PET-OMAD-S (machine-learned potential) predicts that As2CaMg2 [P-3m1] has a Voigt–Reuss–Hill shear modulus of 36.05 GPa, a Young's modulus (Voigt–Reuss–Hill average) of 87.40 GPa, a second-order elastic constant C11 of 102.5 GPa, a second-order elastic constant C12 of 34.74 GPa, a second-order elastic constant C13 of 25.73 GPa and a second-order elastic constant C33 of 82.46 GPa.
r2SCAN meta-GGA gives wurtzite BeS an atomic volume of 14 A^3/atom.
DFT (PBE) predicts that a freestanding sheet of O6ReW (remark: without LO-TO splitting) has a highest phonon wavenumber at q = 0 (without LO–TO splitting) of 1036 cm⁻¹.
rVV10 predicts that GeO4Zn3 [R3m] has an atomic volume of 13 A^3/atom.
DFT (PBEsol) gives BMgNaO3 [C2/c] an average electron effective mass of 0.46 m0.
PET-OMat-S (machine-learned potential) predicts that AgNi [R-3m] has a lowest zone-center optical phonon frequency (negative if imaginary) of 109.2 cm⁻¹.
rVV10 gives a freestanding sheet of NbS2Te2W (+1% in-plane biaxial strain) (remark: doubtful) an E_vac − EF of 4.9 eV.
DFT (PBEsol) gives SiTi [Cmmm] (+2.4% biaxial strain parallel to (100)) a lowest zone-center optical phonon frequency (negative if imaginary) of 102.1 cm⁻¹.
DFT (PBEsol) gives AsFe2Li2P [P4mm] (under uniaxial strain of -0.75% in the [001] direction) an a of 3.709 angstrom, a c lattice constant of 5.937 angstrom, a ρ of 4.706 g/cm^3, a ⟨dNN⟩ of 2.360 angstrom, a minimum first-shell distance around P of 2.195 angstrom and a maximum first-shell P–neighbour separation r_max of 2.195 angstrom.
Experiment gives NZr (Fm-3m) a volume of 11.99 Å³/atom (diffraction). PET-OMAD-S (machine-learned potential) gives NZr [P-6m2] an atomic volume of 12 A^3/atom.
Experimentally, PbS3Zr (Pnma) has a = 9.013, b = 3.766, c = 13.924 Å (diffraction, on the paper's own axes). DFT (PBE) predicts that PbS3Zr [Pnma] has an a of 9.330 angstrom, a lattice parameter b of 3.817 angstrom, a c lattice constant of 14.08 angstrom, a ρ of 5.227 g/cm^3, a ⟨dNN⟩ of 2.593 angstrom and a minimum first-shell distance around S of 2.530 angstrom.
r2SCAN meta-GGA gives CNbV [P3m1] a density of states N(E) averaged over approximately EF ± 0.2 eV of 0.403 states/eV per atom and an average Fermi velocity of 2.628 10⁵ m/s.
DFT-LDA predicts that CrS2 [Fd-3m] (ferromagnetic (001) planes stacked antiferromagnetically) (remark: doubtful: it includes the strain energy of another functional's geometry) has a ΔE vs. ferromagnetic start of -7.62 meV per Cr atom.
PBE+D3(BJ) predicts that Ga2TeSe [R3m] (+1.5% uniaxial strain along [1-100]) has an a of 3.980 angstrom, a c lattice constant of 24.19 angstrom, a ρ of 5.242 g/cm^3, a ⟨dNN⟩ of 2.514 angstrom, a minimum first-shell distance around Te of 2.639 angstrom and a maximum first-shell Te–neighbour separation r_max of 2.646 angstrom.
revPBE predicts that Ga5AlP3As3 [Pmm2] (remark: doubtful) has an average electron effective mass of 0.17 m0.
DFT (PBEsol) gives L12 In3Y a bulk modulus B0 of 63 GPa.
DFT (PBE) predicts that MgCd5S6 [Cm] has a formation energy from the elements of -0.8 eV/atom.
PBE+D3(BJ) gives GeO8Si2Sn [C2] an average electron effective mass of 0.56 m0.
MS2 predicts that Li4Cu4PAs3 [Amm2] has a density of states N(E) averaged over approximately EF ± 0.4 eV of 0.319 states/eV per atom.
Stillinger-Weber (force field) predicts that ordered Hg0.5Zn0.5S [P3m1] (-2% biaxial strain parallel to (0001)) has an atomic volume of 22 A^3/atom.
DFT (PBEsol) predicts that ClLuPY [R3m] has an a of 3.917 angstrom, a c lattice constant of 19.12 angstrom, a ρ of 6.478 g/cm^3 and a ⟨dNN⟩ of 2.693 angstrom.
PET-OMat-S (machine-learned potential) gives Pt10HgPbSi2 [Pmmm] (-0.5% biaxial strain in the (100) plane) an atomic volume of 17 A^3/atom.
SevenNet-l3i5 (machine-learned potential) gives C2N3Zr5 [R-3m] (+2.4% biaxial strain parallel to (0001)) an E(ε) − E(0) of 18.55 meV per atom and an average in-plane normal stress (+ tensile, − compressive) of 9.505 GPa.
DFT (PBE) gives O4ScTa [Cmc21] (under uniaxial strain of +3% in the [010] direction) a theoretical band gap of 3.3 eV.
r2SCAN+rVV10 predicts that Br2FeNiP2 [Pm] (pressure: 6 GPa) has a density of states N(E) averaged over approximately EF ± 0.2 eV of 0.505 states/eV per atom.
DFT-LDA predicts that PdNi3Ge2Si2 [Pm] (+1.6% biaxial strain in the (100) plane) has a density of states N(E) averaged over approximately EF ± 0.2 eV of 0.296 states/eV per atom and an average in-plane normal stress (+ tensile, − compressive) of 3.488 GPa.
vdW-DF-cx gives Ge2Si2TaTi [C2] a formation energy from the elements of -0.4 eV/atom.
CHGNet 0.3.0 (machine-learned potential) gives In3AlSbAs3 [P3m1] (remark: without LO-TO splitting) a highest phonon wavenumber at q = 0 (without LO–TO splitting) of 208 cm⁻¹.
As measured, AlN (F-43m) has a smallest direct gap of 5.93 eV (film, spectroscopic ellipsometry). HSE06 hybrid DFT predicts that zinc-blende AlN has a theoretical Eg (direct) of 5.673 eV.
HSE06@PBE gives HfSiO4 [P2] (+1.5% shear strain between [001] and [010]) a theoretical Eg (direct) of 6.483 eV.
SevenNet-l3i5 (machine-learned potential) gives IrNi3Si4 [Pm] a lowest zone-center optical phonon frequency (negative if imaginary) of 106.4 cm⁻¹.
DFT (PBEsol) gives SnSi9 [I-4m2] (+1% uniaxial strain along [001]) a theoretical Eg (direct) of 0.207 eV.